{"compound": "orthorhombic perovskite bismuth indate", "space_group": "Pna2_1, No. 33", "system": "(001) in-plane biaxial strain of +2.4%", "method": "r2SCAN", "cell length a [angstrom]": 6.108, "lattice parameter b [angstrom]": 5.760, "unit cell dimension c [angstrom]": 8.189, "density ρ [g/cm3]": 8.573, "average nearest-neighbor distance [angstrom]": 2.172, "minimum first-shell distance around In [angstrom]": 2.130, "experimental value": "BiInO3 (Pna21): a = 5.955, b = 5.602, c = 8.386 Å (diffraction, on the paper's own axes)"}
{"compound": "TiNbC", "space_group": "R-3m, No. 166", "method": "r2SCAN", "cell length a [angstrom]": 3.112, "unit cell dimension c [angstrom]": 29.41, "density ρ [g/cm3]": 6.170, "average nearest-neighbor distance [angstrom]": 2.130}
{"compound": "Cd5HgO6", "space_group": "C2/m, No. 12", "method": "r2SCAN", "cell length a [angstrom]": 5.806, "lattice parameter b [angstrom]": 10.03, "unit cell dimension c [angstrom]": 5.804, "density ρ [g/cm3]": 8.965, "average nearest-neighbor distance [angstrom]": 2.331, "β (conventional cell) [°]": 109.8}
{"compound": "aluminum monoxycarbide (Al2CO)", "space_group": "P-4m2, No. 115", "system": "(001) in-plane biaxial strain of -1%", "method": "r2SCAN", "cell length a [angstrom]": 3.240, "unit cell dimension c [angstrom]": 4.191, "density ρ [g/cm3]": 3.095, "average nearest-neighbor distance [angstrom]": 1.917, "minimum first-shell distance around O [angstrom]": 1.955, "maximum first-shell O–neighbour separation r_max [angstrom]": 1.955, "experimental value": "unstrained Al2CO (wurtzite type, P63mc): density 3.09 g/cm³ (X-ray density, x-ray diffraction)"}
{"compound": "aluminum niobate (AlNbO4)", "space_group": "Cmmm, No. 65", "system": "+1.5% strain applied along the [100] axis", "method": "HSE06", "cell length a [angstrom]": 6.452, "lattice parameter b [angstrom]": 6.490, "unit cell dimension c [angstrom]": 2.969, "density ρ [g/cm3]": 4.912, "average nearest-neighbor distance [angstrom]": 1.948, "minimum first-shell distance around Nb [angstrom]": 1.972}
{"compound": "CoPt3Al4", "space_group": "R3", "system": "at 6 GPa", "method": "r2SCAN", "cell length a [angstrom]": 6.755, "unit cell dimension c [angstrom]": 8.213, "density ρ [g/cm3]": 11.54, "average nearest-neighbor distance [angstrom]": 2.468, "minimum first-shell distance around Pt [angstrom]": 2.483, "maximum first-shell Pt–neighbour separation r_max [angstrom]": 2.964}
{"compound": "MgYAu2Cd2", "space_group": "P-3m1", "system": "+1.5% biaxial strain in the (0001) plane", "method": "r2SCAN", "cell length a [angstrom]": 4.796, "unit cell dimension c [angstrom]": 6.485, "density ρ [g/cm3]": 9.407, "average nearest-neighbor distance [angstrom]": 2.904, "minimum first-shell distance around Cd [angstrom]": 2.779, "maximum first-shell Cd–neighbour separation r_max [angstrom]": 3.448}
{"compound": "SrPdAgGe2", "space_group": "F222, No. 22", "method": "r2SCAN", "cell length a [angstrom]": 6.297, "lattice parameter b [angstrom]": 6.315, "unit cell dimension c [angstrom]": 10.34, "density ρ [g/cm3]": 7.225, "average nearest-neighbor distance [angstrom]": 2.721, "average bond length from Pd to its 4 closest atoms [angstrom]": 2.595}
{"compound": "GaAl2N3", "space_group": "I-4m2, No. 119", "method": "PBEsol", "cell length a [angstrom]": 3.127, "unit cell dimension c [angstrom]": 13.21, "density ρ [g/cm3]": 4.258, "average nearest-neighbor distance [angstrom]": 1.903, "minimum first-shell distance around Ga [angstrom]": 1.945, "maximum first-shell Ga–neighbour separation r_max [angstrom]": 1.945}
{"compound": "Cd4Hg2Se2TeS3", "space_group": "C2, No. 5", "system": "at 2 GPa", "method": "HSE06", "cell length a [angstrom]": 6.036, "lattice parameter b [angstrom]": 17.99, "unit cell dimension c [angstrom]": 6.034, "density ρ [g/cm3]": 6.248, "average nearest-neighbor distance [angstrom]": 2.569, "minimum first-shell distance around Cd [angstrom]": 2.530}
{"compound": "CoI3", "space_group": "R-3, No. 148", "system": "at 1.5 GPa", "method": "r2SCAN+rVV10", "cell length a [angstrom]": 6.561, "unit cell dimension c [angstrom]": 18.74, "density ρ [g/cm3]": 6.269, "average nearest-neighbor distance [angstrom]": 2.575, "minimum first-shell distance around I [angstrom]": 2.575, "maximum first-shell I–neighbour separation r_max [angstrom]": 2.581}
{"compound": "MgAg2TiSe4", "space_group": "I-4, No. 82", "method": "PBEsol", "cell length a [angstrom]": 5.920, "unit cell dimension c [angstrom]": 11.53, "density ρ [g/cm3]": 4.961, "average nearest-neighbor distance [angstrom]": 2.470, "minimum first-shell distance around Ti [angstrom]": 2.395, "maximum first-shell Ti–neighbour separation r_max [angstrom]": 2.395}